Simulation summary

Task: estimate the PET-OMat-S (machine-learned potential) result for B2 NiAl (space group Pm-3m) (remark: without LO-TO splitting).
Answer: highest optical phonon frequency at Γ 294 cm⁻¹

When MnSn2 (I4/mcm) is measured, the volume is 20.13 Å³/atom (diffraction).
Task: estimate the PBEsol result for MnSn2 (space group I4/mcm).
Answer: volume per atom 18.7 Å3/atom

Task: estimate the LDA result for wurtzite Si0.5Ge0.5.
Answer: total-energy difference E − E_R-3m 18.70 meV per atom

Measurements on TiPbO3 (P4mm) find an electronic permittivity of 7 (300 K).
Q: What does PBE give for tetragonal perovskite TiPbO3?
A: The min. optical phonon freq. at Γ (imag. as negative) is 94.91 cm⁻¹ and the average high-frequency dielectric constant is 6.149.

Q: What does PBE+D3(BJ) give for a nanosheet of Sb2Te3 (-3% in-plane biaxial strain)?
A: The ionisation energy is 4.50 eV.

Q: What does MACE-MPA-0 (machine-learned potential) give for Pb2Cd2SeTe3 (space group Pmmm) (remark: without LO-TO splitting)?
A: The highest optical phonon frequency at Γ is 130 cm⁻¹.

Task: estimate the HSE06 result for monoclinic Nb2TaAsO10 (space group Pm, no. 6) (uniaxial [010] strain of -3%, laterally clamped).
Answer: calculated energy gap 2.01 eV

Measurements on AlTi (P4/mmm) find a band gap of 0 eV (metallic, no gap).
Q: What does PBE give for B2 AlTi?
A: The calculated energy gap is 0.00 eV.

Task: estimate the PET-OMat-S (machine-learned potential) result for cubic ordered Ga0.75Al0.25N (space group P-43m, no. 215) (ε_biax = +2% in the (110) plane).
Answer: E_strain 11.01 meV per atom and ⟨σ_∥⟩ (tension positive) 7.459 GPa

Q: What does revPBE give for trigonal ZnCuO2 (space group P3m1, no. 156)?
A: The min. optical phonon freq. at Γ (imag. as negative) is 64.37 cm⁻¹.

Task: estimate the PET-MAD-S 1.6 (machine-learned potential) result for tetragonal CuAsN2 (space group I-42d, no. 122).
Answer: min. optical phonon freq. at Γ (imag. as negative) 107.2 cm⁻¹

Task: estimate the SevenNet-l3i5 (machine-learned potential) result for trigonal Co8NbMo2Ti (space group P3m1, no. 156).
Answer: G_VRH 71.50 GPa, isotropic Young's modulus in the Voigt–Reuss–Hill (VRH) scheme 194.6 GPa, C11 356.2 GPa, C12 175.9 GPa, C13 172.0 GPa and C33 341.9 GPa

Task: estimate the PBE result for cubic Rh2TiZn (space group Fm-3m, no. 225).
Answer: volume per atom 14.2 Å3/atom

Task: estimate the HSE06 result for cubic AlAgK2Cl6 (space group Fm-3m, no. 225) (ε_biax = +0.8% in the (001) plane).
Answer: calculated energy gap 3.63 eV

Q: What does AM05 give for L12 AgCu3 (space group Pm-3m, no. 221) (ε_biax = +1% in the (001) plane)?
A: The electronic density of states near the Fermi level (within about 0.2 eV) is 0.271 states/eV per atom, the E_strain is 1.190 meV per atom and the ⟨σ_∥⟩ (tension positive) is 1.135 GPa.

Task: estimate the r2SCAN result for monoclinic SnCu2Ag (space group Pm, no. 6).
Answer: electronic density of states near the Fermi level (within about 0.2 eV) 0.231 states/eV per atom